Computed values

Mg$_{2}$HfZrO$_{6}$ (magnesium hafnium zirconium oxide) (space group No. 146) by MACE-MPA-0 (machine-learned potential) → bulk modulus B$_{0}$ 141 GPa
Lu6AlGaO12 (space group R-3) by SevenNet-l3i5 (machine-learned potential) → bulk modulus B$_{0}$ 164 GPa
Zr2SnGeO8 (space group I-42m) by MACE-MPA-0+D3(BJ) (machine-learned potential) → bulk modulus B$_{0}$ 216 GPa
LaNd$_{3}$Zr$_{4}$O$_{14}$ (lanthanum neodymium zirconium oxide) (space group No. 166) by MACE-MPA-0 (machine-learned potential) → bulk modulus B$_{0}$ 166 GPa
Se1 Te3 Zn4 (space group No. 215) by DFT (PBEsol) → bulk modulus B$_{0}$ 53 GPa
HfZr2Ti2N5 (space group R-3m) by PET-MAD-S 1.6 (machine-learned potential) → bulk modulus B$_{0}$ 230 GPa
Fe-Ni compound Fe$_{2}$Ni$_{3}$ (space group No. 12) by EAM (force field) → bulk modulus B$_{0}$ 176 GPa
Ga4AlAs2P2Sb (space group Cm) by SevenNet-l3i5 (machine-learned potential) → bulk modulus B$_{0}$ 64 GPa
alpha-lithium gallate (space group No. 166) by DFT (PBE) → bulk modulus B$_{0}$ 124 GPa
La4AsN3 (space group Pm-3m) by DFT (PBE) → bulk modulus B$_{0}$ 94 GPa
Fe-Pd compound FePd$_{3}$ (space group No. 47) by MEAM (force field) → bulk modulus B$_{0}$ 172 GPa; vs expt.: FePd3 (atomically ordered cubic (Cu3Au type), Pm-3m): bulk modulus 183 GPa (high-pressure powder neutron diffraction)
Ti5VO10 (space group Amm2) by SevenNet-l3i5 (machine-learned potential) → bulk modulus B$_{0}$ 149 GPa
Pt2Pd4Si3 (space group Amm2) by SevenNet-l3i5 (machine-learned potential) → bulk modulus B$_{0}$ 193 GPa
InGaSb$_{2}$ (indium gallium antimonide) (space group No. 8) by DFT (PBE) → bulk modulus B$_{0}$ 45 GPa
Al1 As2 Bi2 Ga2 In1 (space group No. 6) by DFT (PBEsol) → bulk modulus B$_{0}$ 51 GPa
Zr-Mn-Al compound Zr$_{4}$MnAl$_{7}$ (space group No. 38) by MACE-MPA-0 (machine-learned potential) → bulk modulus B$_{0}$ 116 GPa